Calculated properties

tetragonal PbHgTi2O6 (P42/nmc) was studied in r²SCAN+rVV10, where its V/N equals 12 Å^3/atom.
orthorhombic BiInS3 (Pnma) was studied in r²SCAN+rVV10, where its V/N equals 24 Å^3/atom.
tetragonal MgRhBi (I4/mmm) was studied in r²SCAN+rVV10, where its V/N equals 20 Å^3/atom.
Within r²SCAN+rVV10, tetragonal ZnBe4Te5 (I-4m2) is found to have a V/N of 23 Å^3/atom.
Within r²SCAN, orthorhombic BaMg(TeO3)2 (Pnma) is found to have a V/N of 18 Å^3/atom.
rhombohedral TaNbO3F3 (R3m) was studied in r²SCAN, where its V/N equals 16 Å^3/atom.
Within r²SCAN+rVV10, orthorhombic InAl3As4 (Pmn21) is found to have a V/N of 24 Å^3/atom.
Within PBEsol, hexagonal RbK3O (P63/mmc) is found to have a V/N of 52 Å^3/atom.
Within r²SCAN, trigonal CsTi2SbO6 (P-3) is found to have a V/N of 18 Å^3/atom.
cubic K3Co4As4 (I-43m) was studied in r²SCAN, where its V/N equals 19 Å^3/atom.
Within PBEsol, Zr3TiN4 (P-6m2) is found to have a V/N of 11 Å^3/atom.
Within r²SCAN, hexagonal YCo4B (P6/mmm) is found to have a V/N of 12 Å^3/atom. When it is measured, the volume is 12.54 Å³/atom (diffraction).